DFT results

Within EAM (force field), PdFe₃CuNi₂ (P1, triclinic) is found to have a θD from elastic constants of 298.5 K.

Within DFT (PBEsol), a Ga atom occupying a Zn lattice site (Ga_Zn) in YSc₂Pd₄Zn (R3̄m, rhombohedral) (1-in-4 replacement) is found to have a density of states N(E) averaged over approximately EF ± 0.4 eV of 0.624 states/eV per atom.

Fe₂Pd₈Sb (C2/m, monoclinic) was studied in PET-OMat-S (machine-learned potential), where its wavenumber of the lowest-lying optical phonon at the Brillouin zone centre (negative if imaginary) equals 66.77 cm^-1.

A two-dimensional crystal of WSSe (Pm, monoclinic) (2-layer) was studied in DFT-LDA, where its theoretical smallest valence-to-conduction band gap at the same k-point equals 1.588 eV. Experimentally, WSSe (alloy, P63/mmc) has an optical gap of 1.77 eV (1 layer, micro-photoluminescence peak).

Ta₂Pd₃ (I4/mmm, tetragonal) was studied in HSEsol, where its theoretical band gap Eg equals 0.0 eV.

Within r2SCAN meta-GGA, a Mo atom occupying a Nb lattice site (Mo_Nb) (next to 2 C and 4 N) in TiNb₃C₂N₂ (I4/mmm, tetragonal) (1-in-12 replacement) is found to have a substitutional energy of 1.8 eV.

A neutral Te-on-Rh antisite (Te_Rh) in KRhTe₂ (R3̄m, rhombohedral) (28-atom supercell) was studied in HSE06 hybrid DFT, where its theoretical largest gap near EF equals 1.049 eV and its theoretical E_LUMO − E_HOMO equals 0.000 eV.

The neutral Xe interstitial (Xeᵢ) in Ga₂AlTe₃ (C2/m, monoclinic) (36-atom supercell) was studied in DSH, where its theoretical largest gap near EF equals 1.315 eV and its theoretical E_LUMO − E_HOMO equals 1.315 eV.

Ca₃Ni₇SiGe (R3m, rhombohedral) was studied in MACE-MPA-0 (machine-learned potential), where its bulk modulus B equals 86 GPa.

AgAl₅(101̄0) surface (P3̄m1, trigonal) (5.0 Å thin film) was studied in HSE06 hybrid DFT, where its theoretical band gap Eg equals 0.0 eV.

A neutral Cu-on-Au antisite (Cu_Au) (site 1 of 2) in Au₃Cu₅Sn₈ (P3̄m1, trigonal) (48-atom supercell) was studied in DFT-LDA, where its density of states N(E) averaged over approximately EF ± 0.4 eV equals 0.352 states/eV per atom.

HfNb₂Mo(110) surface (P4/mmm, tetragonal) (9.1 Å thin film) was studied in PET-MAD-S 1.6 (machine-learned potential), where its surface energy γ equals 2.3 J/m^2.

Within r2SCAN meta-GGA, Cd substituting for Al in B2 CoAl (Pm-3m) (1 in 16) is found to have a density of states N(E) averaged over approximately EF ± 0.4 eV of 0.402 states/eV per atom.

Within MGGAC, a neutral Sc vacancy (V_Sc) (site 2 of 2) in Sc₆Sb₃AsSe₂ (C2/m, monoclinic) (36-atom supercell) is found to have a density of states N(E) averaged over approximately EF ± 0.4 eV of 0.247 states/eV per atom.

PtSbSe(001) surface (P2₁3, cubic) (9.5 Å thin film) was studied in SOGGA (remark: doubtful: it includes the strain energy of another functional's geometry), where its surface energy γ equals 0.6 J/m^2.

grattarolaite (Fe₃PO₇) was studied in r2SCAN meta-GGA (remark: not the ground state), where its unit cell dimension a equals 8.043 Å and its cell parameter along the c axis equals 6.903 Å. In experiments on Fe3PO7 (R3m), a = 7.994, c = 6.855 Å (grattarolaite).

ordered Cd₀.₅Zn₀.₅S(110) surface (Pna2₁, orthorhombic) (10.3 Å thin film) was studied in WC (remark: doubtful: it includes the strain energy of another functional's geometry), where its surface energy γ equals 0.8 J/m^2.

Within r2SCAN meta-GGA, a N atom occupying a C lattice site (N_C) in Pb₂CGe (R3m, rhombohedral) (N doping level: 14.3%) is found to have a unit cell dimension a of 4.106 Å, a cell parameter along the c axis of 20.82 Å, a ⟨d⟩ from the doped site to its 4 NNs of 2.423 Å and an atomic volume change ΔΩ/Ω0 of 0.498 %.

CuAgIn₂Sb₂S₈ (Imm2, orthorhombic) was studied in r2SCAN meta-GGA, where its average volume per atom equals 22 A^3/atom.

Within r2SCAN+D3(BJ), MoAl₂(001) surface (Cmcm, orthorhombic) (9.2 Å thin film) is found to have a density of states N(E) averaged over approximately EF ± 0.2 eV of 0.646 states/eV per atom.

The (010) surface of Ta2Au (Fmmm) (10.6 Å film) was studied in r2SCAN meta-GGA, where its average distance from each atom to its closest neighbor equals 2.797 Å, its film thickness t from the outermost nuclear positions equals 8.605 Å and its min. internuclear distance equals 2.770 Å.

A neutral Sr vacancy (V_Sr) (next to 5 Pd and 3 Si) in Sr₃Pd₃Si (P1̄, triclinic) (28-atom supercell, referenced to the pure elements) was studied in PET-OMat-S (machine-learned potential), where its ΔEf equals 1.9 eV.

Within r2SCAN+rVV10, the (010) surface of Ni2CuAl4 (Amm2) (5.5 Å film) is found to have a theoretical band gap Eg of 0.0 eV.

Within r2SCAN meta-GGA, Ba2As (Fm-3m) is found to have a density of states N(E) averaged over approximately EF ± 0.4 eV of 0.655 states/eV per atom.

Within DFT-LDA, BaMg₂Ag₂Ga₂(101̄1) surface (R3̄m, rhombohedral) (11.6 Å thin film) (remark: doubtful) is found to have a density of states N(E) averaged over approximately EF ± 0.2 eV of 0.468 states/eV per atom.

A neutral Se-on-S antisite (Se_S) (site 3 of 4) in W₃MoS₄Se₂Te₂ (P3m1, trigonal) (48-atom supercell) was studied in r2SCAN+D3(BJ), where its average outward displacement of the defect's nearest neighbors equals 0.034 Å and its displacement d_max of the most displaced host atom equals 0.036 Å.

Y₃AgZn₂ (P4/mmm, tetragonal) was studied in OFR2, where its average volume per atom equals 22 A^3/atom.

An Er atom occupying an Al lattice site (Er_Al) in Al₂O₃ (Pbcn, orthorhombic) (1-in-16 replacement) was studied in r2SCAN meta-GGA, where its total magnetization of the cell equals 3 μB and its maximum local spin moment equals 2.933 μB.

The (110) surface of ZrTiCoPd (P4mm) (8.3 Å film) was studied in r2SCAN meta-GGA, where its E_vac − EF equals 3.8 eV.

Within DFT (PBEsol), Cs₄CrTe₄(110) surface (I4̄2m, tetragonal) (5.3 Å thin film) is found to have an electron affinity (EA) of 3.0 eV.

Within DFT (PBEsol), a (110)-oriented film of CoFe (about 8 Å thick, with manganese in place of the outermost iron) is found to have a net magnetic moment μ of 2.3 μ_B/atom.

Within r2SCAN meta-GGA, ordered PbSi₀.₅Ge₃.₅ (Imm2, orthorhombic) is found to have an avg. distance from Ge to its 4 NNs of 2.542 Å.